Q: What does PBE0 give for Na₃AgBr₃I (Pm3̄m)?
A: The V/N is 27.9 Å^3/atom.

Task: estimate the HISS+SOC result for CaPdSiN (P4/nmm).
Answer: V/N 15.6 Å^3/atom

Task: estimate the PET-OMAD-S (machine-learned potential) result for BaWAs₃ (C2/m) (at p = 4.5 GPa).
Answer: V/N 25.6 Å^3/atom

Task: estimate the DFT-r2SCAN result for PdSn2 (Fm-3m) (+1.5% uniaxial strain along [001]).
Answer: V/N 22.7 Å^3/atom
As measured, unstrained PdSn2 (I41/acd) has a volume of 21.37 Å³/atom (diffraction).

Q: What does r2SCAN+D3(BJ)+SOC give for AuGaSe₂ (P4₂/m)?
A: The V/N is 28.5 Å^3/atom.

Task: estimate the DFT-HSE06 result for Ga₂BP₃ (Imm2).
Answer: V/N 17.0 Å^3/atom

Task: estimate the DFT-PBEsol result for MnIn (Pm-3m) (remark: not the ground state).
Answer: V/N 17.1 Å^3/atom

Q: What does DFT-HSE06 give for tetragonal rutile VO₂?
A: The V/N is 9.7 Å^3/atom.
Measurements on VO2 (P42/mnm) find a volume of 9.77 Å³/atom (diffraction).

Q: What does MACE-MPA-0 (machine-learned potential) give for CoIr3Pt8 (C2/m)?
A: The V/N is 15.0 Å^3/atom.

Q: What does DFT-PBEsol give for Cs3RbBr4 (Cmmm)?
A: The V/N is 45.0 Å^3/atom.

Task: estimate the rev-vdW-DF2 result for SrCu₂Te₂ (I4/mmm) (ε_[100] = +2.4%, uniaxial).
Answer: V/N 25.2 Å^3/atom

Task: estimate the DFT-r2SCAN result for BeCd₃S₂Se₂ (R3m).
Answer: V/N 24.1 Å^3/atom

Q: What does B3LYP give for RbCl2F (P4/mmm)?
A: The V/N is 28.9 Å^3/atom.

Q: What does B3PW91 give for hafnon (HfSiO₄)?
A: The V/N is 10.7 Å^3/atom.
When HfSiO4 (I41/amd) is measured, the volume is 10.73 Å³/atom (diffraction).

Task: estimate the DFT-r2SCAN result for ordered Sn₀.₅Ge₀.₅S₀.₅Se₀.₅ (R3m) ((0001) in-plane biaxial strain of +4.5%).
Answer: V/N 25.1 Å^3/atom

Task: estimate the optB88-vdW result for Y3LiCu2 (P4/mmm).
Answer: V/N 22.1 Å^3/atom

Task: estimate the rev-vdW-DF2 result for Ca₂In₂Se₅ (P3̄m1).
Answer: V/N 28.8 Å^3/atom

Task: estimate the vdW-DF3-opt2 result for HgPb2I4 (C2/m).
Answer: V/N 46.8 Å^3/atom

Q: What does BEEF-vdW give for Mg₆La₄LiAg (Fmm2)?
A: The V/N is 27.7 Å^3/atom.

Task: estimate the r2SCAN+D3(BJ) result for SeICl (P1).
Answer: V/N 36.6 Å^3/atom

Q: What does HSEsol give for ScMo5 (C2/m)?
A: The V/N is 15.7 Å^3/atom.

Q: What does optB88-vdW give for Nb₇Cu (P4/mmm)?
A: The V/N is 17.6 Å^3/atom.

Q: What does DFT (LDA) give for delafossite CuInO2 (R-3m)?
A: The V/N is 13.1 Å^3/atom.
In the lab, CuInO2 (R-3m) shows a volume of 13.60 Å³/atom (diffraction).

Task: estimate the DFT-PBEsol result for MoCr7 (I4/mmm) (+2% biaxial strain in the (001) plane).
Answer: V/N 12.1 Å^3/atom

Task: estimate the PET-OMat-S (machine-learned potential) result for ZnTiF₆ (R3̄).
Answer: V/N 14.5 Å^3/atom

Task: estimate the revTPSS result for TiMo3 (P4/mmm).
Answer: V/N 15.4 Å^3/atom

Q: What does DFT-PBEsol give for MnFePt2Ni8 (C2/m)?
A: The V/N is 11.5 Å^3/atom.

Q: What does r2SCAN+D3(BJ) give for V2B3 (Cmcm) (-2% biaxial strain in the (001) plane)?
A: The V/N is 7.8 Å^3/atom.
Measurements on unstrained V2B3 (Cmcm) find a volume of 8.41 Å³/atom (diffraction).

Task: estimate the DFT-PBEsol result for Rb₂MgICl₃ (Immm).
Answer: V/N 33.2 Å^3/atom

Q: What does DFT-PBEsol give for Li2Te (P4/nmm)?
A: The V/N is 20.7 Å^3/atom.
Measurements on Li2Te (Fm-3m) find a volume of 22.93 Å³/atom (diffraction).

Q: What does SevenNet-0 (machine-learned potential) give for fluorite CeO₂?
A: The V/N is 13.6 Å^3/atom.
Experimentally, it has a volume of 13.18 Å³/atom (298 K, diffraction).

Q: What does DFT-r2SCAN give for Ta₂W₂Nb (C2/m)?
A: The V/N is 17.0 Å^3/atom.